Computed values

Formula  Symmetry  System  Method  Result  lab value
diantimony trioxide (Sb2O3)  C2/m, no. 12  -  r2SCAN+rVV10  volume 17.4 Å³ per atom  Sb2O3 (Fd-3m): volume 17.17 Å³/atom (diffraction)
niobium(IV) oxychloride (NbOCl2)  Pmn21, no. 31  gap: HSE06, wavelength: 589, thickness: 500  r2SCAN with independent particles and HSE06's gap  absorption coefficient at 589 nm 1.24 per μm; limiting solar efficiency of a film 500 nm thick 12.9 %; electronic permittivity by independent particles 4.86  -
LuRhH3  Pm-3m  -  DFT (PBE)  density 9.82 g/cm³; energy above competing phases -31 meV/atom; cohesive energy 3.83 eV/atom; states at Fermi level 0.28 per eV per atom  -
Nb6PdAu  Pm-3  -  DFT (LDA)  net magnetic moment 0.00 μB per atom  -